Calculated properties

1. orthorhombic Sb2Se3 (space group Pnma), -3% biaxial strain in the (010) plane, other dimensions held: r2SCAN+D3(BJ) (remark: without LO-TO splitting) highest zone-center phonon frequency 229 cm-1; vs measured: unstrained Sb2Se3 (orthorhombic Pbnm, Pnma): highest zone-centre phonon 213.3 cm⁻¹ (single crystal, Raman spectroscopy)
2. Ca3SiO5 (space group P-43m): DFT-LDA (remark: without LO-TO splitting) highest zone-center phonon frequency 935 cm-1